Calculated properties

Formula, Space group, System, measured, Method, Remark, Result
Ba6Ni2O9, R-3, -, -, r2SCAN+U, -, net moment 0.0 μB/atom
GeAsH, "P213, #198", -, -, DFT-HSE06, -, calculated least direct gap 2.89 eV
titanium dichloride, "R-3m, #166", transition: Néel, -, r2SCAN linear response, -, Curie-Weiss temperature by linear response -275 K
CsLi2Bi, "R-3m, #166", -, -, DFT-r2SCAN, -, volume 34 Å³/atom
LuBiB2O6, "P21/c, #14", -, -, DFT-HSE06, -, calculated least direct gap 4.60 eV
Ba2MoO4, "Immm, #71", -, -, r2SCAN+U, -, net moment 0.0 μB/atom
GeAs2Te4, "R-3m, #166", -, "density 6.26 g/cm³ (trigonal, X-ray density)", vdW-DF3-opt2, -, density 6.28 g/cm³; energy above competing phases 5 meV/atom
magnesium molybdate, "F-43m, #216", -, "MgMoO4 (C2/m): optical gap 4.97 eV (the energy at which the edge's Urbach tails converge, from 100 to 500 K, by optical absorption, on a single crystal)", G0W0 with the Bethe-Salpeter equation (from r2SCAN), "estimated for the indirect exciton, with the direct one at 4.58 eV", calculated optical gap by G0W0 and the Bethe-Salpeter equation 4.42 eV
NaBiSI2, "Cmcm, #63", -, -, DFT-r2SCAN, -, density 5.29 g/cm³; energy above competing phases 80 meV/atom; cohesive energy 2.57 eV/atom
TaReB, "Pmma, #51", -, -, DFT-PBE, -, shear modulus 187 GPa; Young's modulus 467 GPa
Cr3O4, P-1, -, -, r2SCAN+U, -, calculated band gap 2.6 eV
potassium hexafluoroantimonate, "R-3, #148", -, -, DFT-HSE06, -, calculated least direct gap 7.67 eV
Rb2PdC2, "P-3m1, #164", -, -, r2SCAN+rVV10, -, density 3.87 g/cm³; energy above competing phases 6 meV/atom; cohesive energy 4.32 eV/atom
Tl2HgSnTe4, "I-42m, #121", -, -, DFT-PBEsol, -, density 8.26 g/cm³; states at Fermi level 0.04 per eV per atom
HfRuOsSi, F-43m, -, -, DFT-r2SCAN, -, volume 15 Å³/atom
NaMgAs, P4/nmm, -, -, DFT-HSE06, -, calculated band gap 1.8 eV
Cs2TlBiBr6, I4/m, -, -, r2SCAN+rVV10, -, density 4.78 g/cm³; energy above competing phases 25 meV/atom; cohesive energy 2.91 eV/atom
uranium borocarbide, "Cmcm, #63", -, -, DFT-r2SCAN, -, largest atomic moment 1.00 μB; magnetisation 0.00 T; size of the spin polarisation at Fermi level 0.0 %
BaCa2Br6, "P-31m, #162", -, -, DFT-PBE, -, density 3.05 g/cm³; energy above competing phases 36 meV/atom; cohesive energy 3.65 eV/atom
cubic BaMoO3, -, -, -, DFT-r2SCAN, -, bulk modulus 184 GPa
double perovskite barium yttrium tantalate, "Fm-3m, #225", -, -, DFT-r2SCAN, -, net moment 0.0 μB/atom
Zn(OCN)2, "C2/m, #12", -, -, r2SCAN+rVV10, -, energy of formation -0.6 eV/atom
brownmillerite-type Sr2MnGaO5, -, -, -, r2SCAN+rVV10, -, energy of formation -2.7 eV/atom
PdPb2, "I4/mcm, #140", -, -, DFT-r2SCAN, -, density 12.20 g/cm³; energy above competing phases -3 meV/atom; cohesive energy 3.46 eV/atom; states at Fermi level 0.50 per eV per atom
Rb2LiVS4, "Fddd, #70", -, -, r2SCAN+rVV10, -, net moment 0.0 μB/atom
RbFeSi2O6, "P1, #1", -, -, r2SCAN+U, -, density 3.09 g/cm³
Cs2HgTe, Fm-3m, -, -, DFT-PBE, -, energy of formation -0.8 eV/atom
La2NiFeO6, "C2/m, #12", -, -, r2SCAN+U, -, volume 12 Å³/atom
FeNiP, Pnma, -, -, DFT-r2SCAN, -, energy of formation -0.3 eV/atom
CoAlF6, "Fm-3m, #225", spin-unpolarized, -, DFT-PBE, -, bulk modulus 120 GPa
Hf2Ni2Sn, "P4/mbm, #127", -, -, DFT-r2SCAN, -, net moment 0.0 μB/atom
KMn2F7, P-1, -, -, DFT-PBE, -, net moment 0.8 μB/atom